- Ti₆Ge₂Ta (#189): DFT-PBEsol bulk modulus B_0 129 GPa
- C₁₀H₁₀Au₂Cl₂N₂Se₂ (#2): r2SCAN+rVV10 volume per atom 13.3 Å3/atom
- Ni₉Co₂Rh (#123): DFT-PBEsol heat of formation 0.02 eV/atom
- SnGeO₄ (#65), -1.2% (100) biaxial strain: sX-LDA calculated min. direct gap 3.040 eV
- InMnNb₂ (#123), -1.5% (001) biaxial strain: DFT-HSE06 calculated band gap 0.00 eV
- NiCo₅Fe₂ (#139): DFT (LDA) single-crystal elastic constant C13 185.4 GPa, single-crystal elastic constant C33 300.0 GPa, single-crystal elastic constant C44 176.1 GPa, maximum spin magnetic moment on a single atom 2.332 Bohr magnetons, E_MCA (positive: easy axis, negative: easy plane) -0.014 meV atom⁻¹, magnetocrystalline anisotropy energy density (positive for an easy axis) -0.225 MJ/m³
- Pt₄Pd₂Ge₃ (#38), uniaxial ε_[010] = +2%, ε_⊥ = 0: r2SCAN+rVV10 calculated band gap 0.00 eV
- PdRbCsGe₂ (#187): PET-OMat-S (machine-learned potential) heat of formation -0.11 eV/atom
- MnLiNa₂H₆ (#164): MACE-MPA-0 (machine-learned potential) softest optical mode frequency at q = 0 (negative if unstable) 124.5 1/cm
- ScSb₃Se₄Te₂, nanosheet, in-plane uniaxial ε = +2%, ⊥ shortest lattice translation: DFT (LDA) (remark: doubtful) ionisation energy 5.87 eV
- 1T-niobium disulfide, uniaxial [0001] strain of -1%: DFT (LDA) DOS near E_F (about ±0.2 eV) 0.617 states/eV per atom, ⟨v_F⟩ 4.400 10⁵ m/s
- yttrium disulfide (YS₂) (#14): DFT (LDA) (remark: doubtful: it includes the strain energy of another functional's geometry) heat of formation -1.99 eV/atom
- RhLi₃O₄ (#139): DFT-r2SCAN DOS near E_F (about ±0.2 eV) 0.494 states/eV per atom, DOS spin polarization near E_F 69.38 %, maximum spin magnetic moment on a single atom 1.073 Bohr magnetons
- ZnAs₂Te (#160), +1% (0001) biaxial strain: LC-ωPBE (remark: doubtful: the step to a band edge, which was taken from another method's bands, may not hold here) calculated band gap 4.66 eV
- Ga₂CoSr₂O₆ (#12): DFT-PBEsol maximum spin magnetic moment on a single atom 2.526 Bohr magnetons
- Ru₇Cr₃ (#12): SevenNet-0 (machine-learned potential) Voigt–Reuss–Hill shear modulus 26.10 GPa, Young's modulus E in the Hill approximation 75.62 GPa, polycrystalline Poisson's ratio ν (Hill average) 0.449, v_L (polycrystal) 5.109 km s⁻¹, transverse elastic wave velocity in the polycrystal 1.561 km s⁻¹, Debye temperature derived from elastic moduli 223.0 K
- Hg2MgSTe2 (I-4m2), +1% biaxial strain in the (110) plane, other dimensions held: DFT-r2SCAN calculated min. direct gap 0.499 eV
- Pt₂SbN₃ (#4): PET-MAD-S 1.6 (machine-learned potential) (remark: doubtful: it relaxed to a cell whose proportions differ from the given one's by over 8%) bulk modulus B_0 93 GPa
- Pb₃Ti₅ (#193), in the Ti₅Sn₃ lattice: DFT-r2SCAN DOS near E_F (about ±0.4 eV) 0.911 states/eV per atom
- Al₈Ge (#139): DFT-r2SCAN lattice parameter a 8.618 Å, c-axis lattice parameter 3.912 Å, mass density 3.297 g/cm³, mean nearest-neighbour distance 2.797 Å
- C4Se6 (P21/c): rVV10 (remark: without LO-TO splitting) highest optical phonon frequency at Γ 1411 1/cm
- vanadium nitride (VN) (#109): r2SCAN+rVV10 volume per atom 8.5 Å3/atom; vs lab value: VN (Fm-3m): volume 8.77 Å³/atom (diffraction)
- AlSnO3 (P-31m): DFT-r2SCAN volume per atom 13.8 Å3/atom
- C6H14AgN4O12 (P-1): HSE06+D3(BJ) DOS near E_F (about ±0.4 eV) 0.076 states/eV per atom